First-principles data

compound  space group  measured  theory  theoretical smallest valence-to-conduction band gap at the same k-point [eV]
BiSeI  P2_1/m, monoclinic  BiSeI (Pnma): smallest direct gap 1.39 eV (film, room-temperature photoluminescence peak)  DD-RSH-CAM  2.284
Pb3SeTe2  P-3m1, trigonal  -  r2SCAN-L  0.837